Calculated properties

Crystal, Symmetry, System, observed, Method, Remark, Result
Ti2Ni3, No. 63, -, -, r2SCAN-L, doubtful: it includes the strain energy of another functional's geometry, formation enthalpy -0.41 eV/atom
HfW2N, No. 129, -, -, TPSS, doubtful: it includes the strain energy of another functional's geometry, formation enthalpy -0.86 eV/atom
NiZnGa, No. 131, -, -, PBEsol, -, DOS within ~0.4 eV of EF 0.377 states/eV per atom
CuNiO2, No. 115, 2 + 2 superlattice, -, MACE-MPA-0 (machine-learned potential), -, VRH shear modulus G 32.65 GPa; Hill Young's modulus EH 89.12 GPa; ν (Hill average) 0.365
TiW, No. 221, -, -, HSE06, -, DOS within ~0.4 eV of EF 1.254 states/eV per atom
Ru2BC, No. 187, 1 + 1 superlattice, -, PBEsol, -, formation enthalpy 0.03 eV/atom
LaCuAuGaGe, Imm2, 3 + 3 superlattice, -, r2SCAN, -, V/N 19.6 Å³/atom
rock-salt PbSe, -, -, "longitudinal speed of sound = 3200 m/s (300 K, ultrasonic pulse-echo), transverse speed of sound = 1750 m/s (300 K, ultrasonic pulse-echo), Debye temperature = 138 K (200 K, calorimetric)", r2SCAN, -, polycrystalline longitudinal sound velocity 3.362 km/s; polycrystalline transverse sound velocity 1.914 km/s; Debye temperature (elastic) 205.0 K
Y3PAs2, No. 139, -, -, PBEsol, -, formation enthalpy -1.62 eV/atom
IrSnPb, No. 129, 1 + 1 superlattice, -, PBEsol, -, reflectance at 589 nm 61.47 %; refractive index at 589 nm 2.854; 589 nm extinction coefficient 3.843; refractive index at 193 nm 1.281; 193 nm extinction coefficient 2.298
chalcopyrite CuBSe2, -, -, -, rSCAN, -, formation enthalpy -0.18 eV/atom
Bi2VSbO8, No. 13, 2 + 2 superlattice, -, HSE06, -, formation enthalpy -1.63 eV/atom
Fr2PtH2, No. 139, -, -, DD-r2SCANH, -, calculated Eg 2.54 eV
Ba3STe2, No. 164, -, -, PET-OMAD-S (machine-learned potential), -, c44 27.63 GPa; maximum zone-centre phonon frequency ω_max of the modelled cell 179.6 cm-1; ν (Hill average) 0.266; polycrystalline longitudinal sound velocity 3.427 km/s; polycrystalline transverse sound velocity 1.936 km/s; Debye temperature (elastic) 190.3 K
HfZrCSe, P-6m2, -, -, LDA, -, calculated Eg 0.00 eV
CsScTe2, No. 166, -, -, r2SCAN, -, electron effective mass m* 0.59 mₑ
HfNbCr4, No. 216, -, -, PBEsol, -, calculated Eg 0.00 eV
L10 VIr, -, -, "a = 2.77, c = 3.651 Å (diffraction)", r2SCAN, -, lattice parameter along the a axis 2.743 Å; unit-cell parameter c 3.641 Å; density ρ 14.74 g/cc; average nearest-neighbour interatomic distance 2.660 Å; average distance from V to its 12 nearest neighbors 2.688 Å
BaSrMg2O8, C2, 1 + 1 superlattice, -, HSE06, -, electron effective mass m* 1.26 mₑ
SnS, No. 11, -, "SnS (herzenbergite, Pnma): density = 5.2 g/cm³ (from X-ray cell)", r2SCAN+rVV10, -, lattice parameter along the a axis 4.253 Å; b 4.016 Å; unit-cell parameter c 5.979 Å; density ρ 5.161 g/cc; average nearest-neighbour interatomic distance 2.624 Å; conventional-cell β 108.2 degrees
MnP-type PdSi, No. 62, -, -, PBEsol, -, DOS within ~0.4 eV of EF 0.264 states/eV per atom
ScAgCdP2, No. 156, -, -, r2SCAN, -, directional harmonic mean hole mass ⟨1/mh*⟩⁻¹ 0.199 mₑ
TlRbLi2TeSe, No. 6, 4 + 4 superlattice, -, PBEsol, -, V/N 27.2 Å³/atom
Sn2Zn2TeSSe2, No. 156, 1 + 1 superlattice, -, rev-vdW-DF2, -, calculated Eg 0.00 eV
A15 Mo3Si, No. 223, -, -, OFR2, "doubtful: the k-mesh, or the interpolation on it, may be too coarse", DOS within ~0.4 eV of EF 0.486 states/eV per atom
CoPdMnNi, No. 160, 1 + 1 superlattice, -, HSE06, doubtful: it relaxed to a cell whose proportions differ from the given one's by over 8%, V/N 13.9 Å³/atom
Co2SiGe, No. 12, 2 + 2 superlattice, -, r2SCAN, -, V/N 12.1 Å³/atom
EuLiTeH, No. 129, -, -, PBEsol0, -, net magnetic moment μ 1.75 μ_B/atom
Mo6RhGa, No. 200, -, -, TM, -, formation enthalpy -0.10 eV/atom
Cs2RuI6, No. 225, -, -, SevenNet-l3i5 (machine-learned potential), -, formation enthalpy -0.89 eV/atom
BaSrFe2Co2P4, No. 21, 1 + 1 superlattice, -, PBEsol+DMFT, -, largest lasting magnetic moment of any d shell in the paramagnetic regime 0.175 μB; maximum instantaneous local moment of a d shell 1.711 μB; ratio of the quasiparticle effective mass to the band mass 1.235
Hf3Zr3CN, No. 149, 2 + 2 superlattice, -, r2SCAN, -, DOS within ~0.4 eV of EF 0.670 states/eV per atom